CdI2, neutral I vacancy in a sheet, 36-atom cell
functional: GGA-PBEsol
remark: doubtful
vacuum work function: 3.73 eV

hexagonal Ag3LaZn2 (P6/mmm), neutral Ag-on-Zn antisite defect (AgZn), supercell size: 36 atoms, reference: pure elements
functional: LDA
remark: doubtful: it includes the strain energy of another functional's geometry
ΔEf: 0.22 eV

half-Heusler AuErSn (F-43m)
functional: GGA-PBEsol
lattice parameter a: 6.661 Å
calculated density: 10.85 g/cc
mean distance to the closest neighbouring atom: 2.884 Å
shortest interatomic contact: 2.884 Å
measured: a = 6.605 Å (powder X-ray diffraction)

hexagonal Au2BiSn (P-6m2)
functional: HISS
computed band gap: 0.00 eV

Y5RhAu4 (P4/mmm), (110) surface, 7.5 Å film
functional: HSE
computed band gap: 0.00 eV

CaAgAl6 (P4/mmm), neutral Ca vacancy, 32-atom cell
functional: LDA
DOS near EF (about ±0.4 eV): 0.291 states/eV per atom

trigonal AgCu2Pd3 (10-10) (P-3m1), 4.7 Å thin film
functional: r²SCAN
DOS near EF (about ±0.2 eV): 0.686 states/eV per atom

monoclinic Ge2PSc6Te3 (C2/m), neutral vacancy on the Te sublattice (VTe) (site 1 of 2), supercell size: 36 atoms, reference: pure elements
functional: GGA-PBEsol
ΔEf: 3.51 eV

hexagonal LuO2Rb (P63/mmc), neutral vacancy on the Lu sublattice (VLu), cell size N_atoms = 32
functional: DD-r²SCANH
computed largest energy gap near the Fermi level: 3.423 eV
computed electronic gap between occupied and empty levels: 0.000 eV
total spin moment per cell: 3 Bohr magnetons
largest on-site spin moment: 0.465 Bohr magnetons

orthorhombic Br4HgNa2 (Cmmm), neutral Hg-on-Na antisite defect (HgNa), supercell size: 28 atoms, reference: pure elements
functional: r²SCAN+D3(BJ)-ATM
ΔEf: 3.78 eV

L12 Pd3V, Cd-on-Pd substitution (Cd_Pd), 1 out of 24
functional: GGA-PBEsol
remark: not the ground state
DOS near EF (about ±0.4 eV): 0.986 states/eV per atom
degree of spin polarisation around EF: 79.84 %
largest on-site spin moment: 1.476 Bohr magnetons

tetragonal GeO4Ti (100) (I-4m2), 7.4 Å thin film
functional: r²SCAN
IP: 7.60 eV

monoclinic AlIn2N8Sc2Y3 (P2/m)
functional: mBEEF
E_f: -1.25 eV atom⁻¹

monoclinic MgO4SiZn (C2/m), neutral vacancy on the Mg sublattice (VMg) (site 1 of 2), supercell size: 28 atoms, reference: pure elements
functional: PET-OMat-S (machine-learned potential)
ΔEf: 8.06 eV

Fe4CoPt2Ni (P4mm), (110) surface, 9.4 Å film
functional: GGA-PBEsol
net spin moment: 1.83 μ_B/atom

tetragonal B2FeMn (I41md)
functional: r²SCAN
remark: doubtful: it includes the strain energy of another functional's geometry
E_mix (ref. MnB and FeB, both I41/amd): -31.35 meV per atom

WRu3Ge4 (R3), neutral Ge-on-Ru antisite, 32-atom cell, from the pure elements
functional: SevenNet-0 (machine-learned potential)
ΔEf: 1.25 eV

Hf3GeCN (P-3m1), O substituting for N, 25% O
functional: r²SCAN+SOC
DOS near EF (about ±0.4 eV): 0.311 states/eV per atom

In2Ga2AlSb5 (I-4m2), (100) surface, 4.4 Å film
functional: HSE
mean distance to the closest neighbouring atom: 2.660 Å
vertical distance between the film's topmost and bottommost nuclei: 3.555 Å
shortest interatomic contact: 2.608 Å

rhombohedral Ge2Mg2SrZn2 (R-3m), Sb-on-Ge substitution (SbGe), 1 out of 8
functional: TM
DOS near EF (about ±0.4 eV): 0.279 states/eV per atom

monoclinic AsGaInP (P2)
functional: AM05
computed largest energy gap near the Fermi level: 0.353 eV
computed electronic gap between occupied and empty levels: 0.353 eV

orthorhombic Ge6Nb2Ti (001) (C222), 20.3 Å thin film
functional: HISS
vacuum work function: 4.25 eV

monoclinic F6In2Zr (010) (C2/m), 15.5 Å thin film
functional: r²SCAN
IP: 6.42 eV

orthorhombic C4FeSc3 (Immm)
functional: GGA-PBEsol
E_f: -0.54 eV atom⁻¹